LDA run on Sn3ReS8 (P-6m2, No. 187) finished: electronic DOS in a window of about ±0.4 eV centered on the Fermi energy = 0.228 states/eV per atom
PBEsol run on TaNbO5 (Pmm2, No. 25), +2% isotropic strain within the (001) plane finished: electron effective mass = 0.53 m_0
SevenNet-0 (machine-learned potential) run on Pb4C3Ge (Cm, No. 8) finished: minimum optical phonon frequency ω_min at the Γ point (imaginary modes negative) = 15.62 1/cm
PBEsol run on K4CdP2 (R-3m, No. 166) finished: E_form = -0.33 eV per atom
r²SCAN run on InGaAsSb (Pmm2, No. 25), +1.5% biaxial (010) strain at constant perpendicular cell length finished: average distance from each atom to its closest neighbor = 2.619 Å, shortest In–X distance (X in the first shell) = 2.675 Å, maximum first-shell In–neighbour separation r_max = 2.817 Å
LDA run on TiTaSi4 (P21/m, No. 11) finished: electronic DOS in a window of about ±0.4 eV centered on the Fermi energy = 0.402 states/eV per atom
PBEsol run on Fe3Co8Pd (P2/m), -2% biaxial strain in the (010) plane (remark: doubtful) finished: strain-induced change in total energy = 7.579 meV atom⁻¹
PBEsol run on macedonite (PbTiO3), +2% isotropic strain within the (110) plane finished: total (electronic + ionic) dielectric constant = 65.7 [expt.: unstrained PbTiO3 (tetragonal perovskite, P4mm): static permittivity 200 (298 K)]
PET-MAD-S 1.6 (machine-learned potential) run on InAlGaSb3 (Cm) finished: Voigt–Reuss–Hill shear modulus = 25.46 GPa, Young's modulus (Voigt–Reuss–Hill average) = 64.67 GPa, VRH Poisson's ratio = 0.270, empirical-model Hv = 3.845 GPa, aggregate compressional wave velocity VP = 3.967 km s⁻¹, transverse acoustic velocity vT in polycrystalline form = 2.227 km s⁻¹
PBE run on PdSe (P63/mmc), +1% uniaxial strain along [0001] finished: mean Fermi velocity ⟨vF⟩ = 4.354 10⁵ m/s, strain-induced change in total energy = 0.541 meV atom⁻¹, applied uniaxial stress (σ > 0 for tension) = 0.912 GPa
vdW-DF run on ZrSnS3Se (P3m1, No. 156), uniaxially strained by +0.75% along [1-100] finished: direction-averaged hole mass mh (harmonic mean) = 0.319 m_0
PW91 run on InTe, nanosheet finished: electron affinity (EA) = 4.09 eV
r²SCAN run on KCaWNbO6 (F-43m, No. 216), pressure: 5 GPa finished: average volume per atom = 12.2 Å³ per atom
PBE run on rock-salt HfN, -1.6% isotropic strain within the (001) plane finished: average volume per atom = 11.4 Å³ per atom [expt.: unstrained HfN (Fm-3m): volume 11.53 Å³/atom (diffraction)]
MACE-MPA-0 (machine-learned potential) run on BeZn3Te4 (Cc) finished: E_form = -0.45 eV per atom
PBE+D3(BJ) run on InAlSe3 (P63/mmc, No. 194) (remark: doubtful) finished: electronic DOS in a window of about ±0.2 eV centered on the Fermi energy = 0.017 states/eV per atom
LDA run on SbTaAs2Cl2 (P3m1, No. 156), pressure: 2 GPa finished: electronic DOS in a window of about ±0.2 eV centered on the Fermi energy = 0.763 states/eV per atom
PET-OMAD-S (machine-learned potential) run on Co8SiGe3 (P-6m2, No. 187) finished: average volume per atom = 10.9 Å³ per atom
LDA run on ScAlN2 (P4/mmm, No. 123) (remark: doubtful) finished: average high-frequency dielectric constant = 9.899
PBEsol run on Cs2LiLaF6 (Fm-3m, No. 225) (remark: doubtful) finished: direction-averaged hole mass mh (harmonic mean) = 3.118 m_0
PBE+D3 run on Bi3As5 (R3m) (remark: doubtful) finished: electronic DOS in a window of about ±0.2 eV centered on the Fermi energy = 0.082 states/eV per atom
WC run on Cd2SSe (R-3m, No. 166) finished: E_form = -0.56 eV per atom
rSCAN run on B2AsP (R3m, No. 160) finished: average volume per atom = 12.6 Å³ per atom
PBEsol run on LaB2 (P6/mmm) finished: lattice constant a = 3.294 Å, lattice parameter c = 4.261 Å, mass per unit volume = 6.657 g/cm³, average distance from each atom to its closest neighbor = 2.220 Å, shortest B–X distance (X in the first shell) = 1.902 Å, maximum first-shell B–neighbour separation r_max = 1.902 Å